Computed values

| Crystal | Symmetry | System | Theory | Remark | Result | measured |
|---|---|---|---|---|---|---|
| Ti2RhAl5 | Cmmm | - | PET-MAD-S 1.6 (machine-learned potential) | - | energy of formation -0.59 eV per atom | - |
| TiBaAs2S8 | #147 | - | GGA-PBEsol | - | mean electron mass 0.82 electron masses | - |
| CuAuPd | #107 | - | SOGGA11 | doubtful: it relaxed to a cell whose proportions differ from the given one's by over 8% | volume 15.0 Å³ per atom | - |
| LaAgCdSb2 | P3m1 | at 3 GPa | r²SCAN | - | calculated band gap 0.43 eV | - |
| Sc2Te | #139 | -1.5% equibiaxial strain in (001) | HSE | without LO-TO splitting | top optical phonon 315 cm⁻¹ | - |
| AlLa2Si2 | #71 | - | GGA-PBEsol | - | longitudinal speed of sound in a polycrystal 5.152 km/s; transverse speed of sound in a polycrystal 3.022 km/s; elastic Debye temperature 352.4 K | - |
| AlB2-type CrB2 | - | +2.25% equibiaxial strain in (11-20) | HSE | - | density of states within about 0.2 eV of the Fermi level 0.177 states/eV per atom; spin polarisation near the Fermi level 3.14 %; largest spin moment on one atom 2.534 μB; energy relative to the unstrained cell 14.13 meV/atom; mean in-plane stress, positive in tension 12.23 GPa | unstrained CrB2 (hexagonal C32 (AlB2-type), P6/mmm): ordered moment = 0.5 μB (single crystal, for Cr, neutron scattering) |
| IrPtLaP2 | #119 | - | vdW-DF-cx | - | calculated band gap 0.00 eV | - |
| SnGe | #8 | - | LAK | doubtful: it includes the strain energy of another functional's geometry | energy of formation 0.30 eV per atom | - |
| LiC2N2Br | #12 | - | M08-HX | - | calculated smallest direct gap 8.529 eV | - |
| Sn3Cu2La | #191 | - | MACE-MPA-0 (machine-learned potential) | - | energy of formation -0.23 eV per atom | - |
| Lu2O2S | #164 | - | r²SCAN | - | density 8.952 g/cm³; mean distance to the nearest neighbour 2.331 Å; lattice constant a 3.700 Å; lattice constant c 6.479 Å; mean distance from the S site to its 6 nearest neighbours 2.815 Å | density = 9.02 g/cm³ (hexagonal), a = 3.69, c = 6.47 Å (hexagonal) |
| Au2ScHgSi2 | #187 | +3% equibiaxial strain in (0001) | r²SCAN | - | strain normal to the (0001) plane -2.882 % | - |
| AlCdB4 | #71 | - | GGA-PBEsol | - | bulk modulus 175 GPa | - |
| Li2Mg2SbP | P4mm | - | HSE | - | density 2.789 g/cm³; mean distance to the nearest neighbour 2.622 Å; lattice constant a 4.339 Å; lattice constant c 6.806 Å; mean distance from the P site to its 9 nearest neighbours 2.866 Å | - |
| Cr4MnCoSe8 | #216 | - | HSE | not the ground state | net moment 1.43 μB per atom | - |
| SnTiSe4 | #12 | -1.2% equibiaxial strain in (100) | LDA | without LO-TO splitting | top optical phonon 277 cm⁻¹ | - |
| zinc-blende AlP | - | -1.6% equibiaxial strain in (111) | LDA | - | energy relative to the unstrained cell 6.371 meV/atom; mean in-plane stress, positive in tension -3.225 GPa | - |
| Al3CoTa2 | #166 | [11-20] axis strained uniaxially by -0.5% | GGA-PBEsol | - | density of states within about 0.2 eV of the Fermi level 0.782 states/eV per atom; energy relative to the unstrained cell 0.315 meV/atom; uniaxial stress, positive in tension -1.443 GPa | - |
| cubic CaZrF6 | Fm-3m | - | PET-MAD-S 1.6 (machine-learned potential) | - | volume 19.4 Å³ per atom | - |
| SnZnCl6 | #148 | - | r²SCAN | - | lowest optical phonon at the zone centre (negative if imaginary) 66.13 cm⁻¹ | - |
| Mo2SeTe3 | #6 | - | HSE06+D3(BJ) | - | volume 22.4 Å³ per atom | - |
| PbF3 | #225 | - | r²SCAN | - | static permittivity 7.6 | - |
| InPtCa2 | #123 | - | GGA-PBEsol | - | bulk modulus 52 GPa | - |
| InRh5CoMo | #47 | - | PET-OMat-S (machine-learned potential) | - | lowest optical phonon at the zone centre (negative if imaginary) 111.5 cm⁻¹ | - |
| BaCu2Sb2 | P4/nmm | - | r²SCAN | - | volume 23.6 Å³ per atom | - |
| BiNa2CsBr6 | #146 | -1.2% equibiaxial strain in (0001) | r²SCAN | - | static permittivity 8.1 | - |
| Ba2GaAl7 | P-4m2 | - | revTPSS | - | volume 22.8 Å³ per atom | - |
| Ga5P3Sb2 | #160 | +3% equibiaxial strain in (11-20) | PET-OMat-S (machine-learned potential) | - | volume 25.4 Å³ per atom | - |
| ScMgB4 | #51 | superlattice, 2/2 stacking | GGA-PBEsol | - | electron-phonon coupling constant λ 0.232; electrons' mean free path at 300 K 19.53 nm | - |
| rhombohedral GeTe | - | -2.4% equibiaxial strain in (10-10) | mBEEF | - | volume 25.9 Å³ per atom | unstrained GeTe (Fm-3m): volume = 27.27 Å³/atom (diffraction) |
| Mg2CdSO2 | #8 | - | GGA-PBEsol | - | shear modulus (Hill average) 20.93 GPa; Young's modulus (Hill average) 57.81 GPa; highest zone-centre vibration of the computed cell 556.8 cm⁻¹; energy of mixing from CdMg2O3 and CdMg2S3 in the P3m1 structure 51.46 meV/atom; Poisson's ratio (Hill average) 0.381; longitudinal speed of sound in a polycrystal 5.247 km/s | - |